According to DFT-PBE, Co₂Ir₂NiCu₃ (No. 1) (+0.8% equibiaxial strain in (001)) has a lattice constant a of 4.540 Å, a lattice constant b of 5.250 Å, a lattice constant c of 8.546 Å, a density of 12.45 g/cm³, a mean distance to the nearest neighbour of 2.511 Å and a shortest distance from Co to its first shell of neighbours of 2.445 Å. According to DFT-PBEsol, LaPt₅ (No. 191) (+3% equibiaxial strain in (0001), other strain components zero) has an energy relative to the unstrained cell of 40.64 meV/atom and a mean in-plane stress, positive in tension of 11.13 GPa. At the DFT-r2SCAN level, Tl₃CrO₃ (No. 217) shows a net moment of 0.00 μB/atom. According to DFT-PBE, NaFeAs (No. 129) ([001] axis strained uniaxially by +1%) (remark: doubtful) has a volume of 17.8 Å³/atom. At the GFN1-xTB (tight binding) level, SnSi₇C₈ (No. 156) shows a volume of 11.5 Å³/atom. According to HSE06@PBE, W₄S₃Se₅ (No. 156) (+2% equibiaxial strain in (0001)) has a theoretical smallest direct gap of 1.134 eV. At the DFT-PBEsol level, KMoS2 (P-1) (+1% uniaxial strain along [100]) (remark: doubtful) shows a hole mass (harmonic mean over directions) of 2.118 m_e. Measurements on MnB4 (monoclinic) find a density of 4.45 g/cm³ (theoretical density from lattice). According to DFT-PBEsol, MnB4 (Immm) (spins ferromagnetic) has a lattice constant a of 2.932 Å, a lattice constant b of 4.589 Å, a lattice constant c of 5.347 Å, a density of 4.531 g/cm³ and a mean distance to the nearest neighbour of 1.773 Å. At the PBEsol+U level, NdO₂ (No. 225) (P = 4 GPa) shows a net moment of 1.09 μB/atom. According to SevenNet-l3i5+D3(BJ) (machine-learned potential), Sn₂LaTaO₆ (No. 12) has a bulk modulus of 91 GPa. In experiments on unstrained TiB (Pnma), the volume is 10.67 Å³/atom (diffraction). At the DFT-PBEsol level, TiB (Pnma) (-1% biaxial strain in the (001) plane) shows a volume of 10.2 Å³/atom. According to rVV10, Sb₂S₃ (No. 166) (-1.5% equibiaxial strain in (0001)) has an energy relative to the unstrained cell of 3.701 meV/atom and a mean in-plane stress, positive in tension of -1.595 GPa. At the DFT (LDA) level, HgI (No. 225) (remark: doubtful: it includes the strain energy of another functional's geometry) shows an energy relative to the I4/mmm structure of 146.9 meV/atom. According to rev-vdW-DF2, WVSeTe3 (P3m1) (+2.4% biaxial strain in the (0001) plane, other dimensions held) has a density of states within about 0.2 eV of the Fermi level of 0.217 states/eV per atom, a spin polarisation near the Fermi level of -31.30 %, a largest spin moment on one atom of 0.916 μB, an energy relative to the unstrained cell of 12.21 meV/atom and a mean in-plane stress, positive in tension of 3.356 GPa. According to EAM (force field), Al2Cu (P4/mmm) has an energy relative to the C2/m structure of 276.0 meV/atom. At the vdW-DF-cx level, rock-salt LaAs (Fm-3m) (+4.5% biaxial strain in the (001) plane) shows an energy relative to the unstrained cell of 56.42 meV/atom and a mean in-plane stress, positive in tension of 6.138 GPa. According to rigid-ion Morse (force field), TiSi₃O₈ (No. 12) (+0.75% equibiaxial strain in (010)) has an energy relative to the unstrained cell of 1.175 meV/atom and a mean in-plane stress, positive in tension of 2.799 GPa. According to PBE+U, CuCrGeO₄ (No. 180) has an energy of formation of -1.58 eV/atom. At the CHGNet 0.3.0 (machine-learned potential) level, FeBO₃ (No. 167) (cell parameters taken from ScBO₃) (remark: without LO-TO splitting) shows a top optical phonon of 1011 cm-1. At the PBE+D3(BJ) level, VSnS₄ (No. 10) (-1.5% equibiaxial strain in (100)) shows a longest distance from V to its first shell of neighbours of 2.388 Å and a strain normal to the (100) plane of 1.575 %. At the CHGNet 0.3.0 (machine-learned potential) level, HfV₃O₈ (No. 10) shows a volume of 10.9 Å³/atom. According to DFT-PBE, LiAg (No. 156) (+3% strain along [11-20], no Poisson relaxation) has a mean distance to the nearest neighbour of 2.775 Å, a shortest distance from Ag to its first shell of neighbours of 2.773 Å and a longest distance from Ag to its first shell of neighbours of 3.022 Å. At the r²SCAN+SOC level, Hf₂CN (No. 123) shows a theoretical band gap of 0.00 eV. According to DFT-PBE, InGaAlP₃ (No. 8) (-0.75% equibiaxial strain in (100)) has a lattice constant a of 13.28 Å, a lattice constant b of 3.960 Å, a lattice constant c of 5.618 Å, a density of 3.777 g/cm³, a mean distance to the nearest neighbour of 2.404 Å and a shortest distance from Ga to its first shell of neighbours of 2.380 Å. According to MACE-MPA-0 (machine-learned potential), MnFe4Pt5 (P2/m) (remark: not the ground state; without LO-TO splitting) has a top optical phonon of 234 cm-1. According to DFT-r2SCAN, SiGe₂C (No. 187) has a theoretical band gap of 0.00 eV. At the PBE+D3(BJ) level, ZnGePAs (No. 160) (P = 2 GPa) shows a volume of 20.7 Å³/atom. Experimentally, WB (α, tetragonal Bg α-MoB-type, I41/amd) has a formation enthalpy of -63 kJ/mol, or -0.326 eV/atom (298 K). According to PET-OMat-S (machine-learned potential), β-WB has an energy of formation of -0.35 eV/atom. At the DFT-PBEsol level, Ba2TiSnO6 (Pmm2) (-0.8% uniaxial strain along [001]) (remark: doubtful) shows a hole mass (harmonic mean over directions) of 1.104 m_e. At the EAM (force field) level, Pd₃Cu (No. 139) (remark: without LO-TO splitting) shows a top optical phonon of 224 cm-1. At the DFT-PBEsol level, InB₂N₃ (No. 12) shows a volume of 11.6 Å³/atom. At the revPBE level, Ag₂B₃ (No. 194) (cell parameters taken from Ru₂B₃) (remark: doubtful) shows a density of states within about 0.2 eV of the Fermi level of 0.268 states/eV per atom.